Computed values

Task: estimate the HSEsol result for a free-standing 2D crystal of hafnium titanium selenide (HfTi2Se6) (space group P-31m) (1 layer thick) (remark: doubtful: this k-mesh is coarse for a metal).
Answer: ionization potential 5.7 eV

Q: What does r²SCAN+D3(BJ) give for a sheet of InGaSe3 (space group C2/m) (1 layer)?
A: The ionization potential is 6.5 eV.

Q: What does MS0 give for the Cu2SiS3 (100) surface (space group Imm2) (film thickness 10.9 Å)?
A: The ionization potential is 5.3 eV.

Task: estimate the PBEsol result for the (0001) surface of hexagonal LaBr3 (space group P63/m) (11.1 Å film).
Answer: ionization potential 6.4 eV

Q: What does r²SCAN+D3(BJ) give for the Ca2NCl (11-20) surface (space group P63/mmc) (film thickness 7.2 Å) (remark: doubtful: the result may owe much to the strain of another method's geometry)?
A: The ionization potential is 3.3 eV.

Q: What does LDA give for a (100) slab of silver cadmium aluminum sulfide (AgCd2AlS4) (space group I-42m) (film thickness 11.5 Å)?
A: The ionization potential is 6.3 eV.

Task: estimate the HSEsol result for a (010) slab of scandium gallium nitride (Sc5GaN6) (space group C2/m) (film thickness 4.7 Å).
Answer: ionization potential 3.5 eV

Task: estimate the r²SCAN+rVV10 result for a (100) slab of calcium lead oxide (CaPbO3) (space group Pnma) (film thickness 5.9 Å).
Answer: ionization potential 6.0 eV

Task: estimate the r2SCAN result for the ordered In0.5Al0.5As (11-20) surface (space group P3m1) (film thickness 16.6 Å).
Answer: ionization potential 5.2 eV

Task: estimate the PBEsol result for the Na2ZnPH (100) surface (space group P21/m) (film thickness 6.0 Å).
Answer: ionization potential 2.2 eV

In experiments on ZrS2 (P-3m1), the ionisation energy is 6.9 eV (single crystal, (001) face, photoemission threshold).
Task: estimate the HISS result for the (100) surface of ZrS2 (space group P21/m) (9.6 Å film).
Answer: ionization potential 7.0 eV

Task: estimate the PBEsol result for the ordered Cd0.5Zn0.5S (100) surface (space group P-4m2) (film thickness 13.8 Å).
Answer: ionization potential 5.9 eV